Calculated properties

SevenNet-l3i5 (machine-learned potential) run on Al2InN5Sc2 [C2/m] finished: bulk modulus = 186 GPa
SevenNet-l3i5 (machine-learned potential) run on CMoNTa [P3m1] finished: E_f = -0.27 eV/atom
PET-OMat-S (machine-learned potential) run on Ge2IrPd [Pmc21] finished: Hill shear modulus = 61.31 GPa, E_VRH = 161.5 GPa, Voigt-Reuss-Hill Poisson ratio ν_VRH = 0.317, polycrystalline longitudinal elastic wave velocity v_l = 4.495 km/s, aggregate shear-wave velocity V_S = 2.327 km/s, Debye temperature from elastic wave velocities = 306.0 K
DFT-PBEsol run on (010)-oriented Co2NiSi2V surface [P21/m], 3.5-Å-thick slab finished: electron work function = 4.72 eV
DFT (r2SCAN) run on (001)-oriented fcc Pd surface, 17.6-Å-thick slab finished: electron work function = 5.10 eV; vs expt.: Pd (Fm-3m): work function 5.22 eV (polycrystal, photoelectric effect)
PET-OMat-S (machine-learned potential) run on WMoC2 [P-3m1], (10-10) surface, 10.1 Å film finished: surface energy = 2.20 J m⁻²
DFT-PBEsol run on (100)-oriented SiTi surface [Cmmm], 3.6-Å-thick slab (remark: doubtful) finished: D(E) averaged from about 0.2 eV below to about 0.2 eV above E_F = 0.932 states/eV per atom
r2SCAN+rVV10 run on (010)-oriented B19′ NiTi surface, 8.0-Å-thick slab finished: electron work function = 4.41 eV
DFT-PBE run on PtCuAl [Ima2] finished: computed VBM–CBM gap = 0.00 eV
DFT-PBEsol run on (100)-oriented MgO3Zn2 surface [C2], 14.5-Å-thick slab finished: computed lowest direct bandgap = 1.573 eV; vs expt.: MgO3Zn2 (alloy, P63mc): band gap 3.99 eV (film, optical transmission)
PET-MAD-S 1.6 (machine-learned potential) run on Hf2Se8SnZr [P1] (remark: doubtful: the cell and its end members may not have kept one structure) finished: ΔH_mix relative to HfZrSe4 (Pc) and HfSnSe4 (Pc) = 5.779 meV atom⁻¹
DFT-PBEsol run on MgO4Sr [P21/c] finished: average high-frequency dielectric constant = 3.390, zero-frequency electronic refractive index (directional average) = 1.841
DFT-PBE run on IrO8Ru2W [Cmmm], neutral O vacancy (next to 2 Ru and 1 W), calculated in a cell of 24 atoms finished: D(E) averaged from about 0.4 eV below to about 0.4 eV above E_F = 0.633 states/eV per atom
DFT (LDA) run on HfO6Pb2Ti [I4/m] (remark: doubtful) finished: m_h* (harmonic average over directions) = 0.715 m₀
AM05 run on Ti3SeS2 [P-6m2], V substituting for Ti (next to 3 S and 3 Se), 16.7% V finished: D(E) averaged from about 0.4 eV below to about 0.4 eV above E_F = 0.451 states/eV per atom
DFT (LDA) run on Co2Pd [P-3m1] finished: magnetic moment per atom = 1.24 Bohr magnetons per atom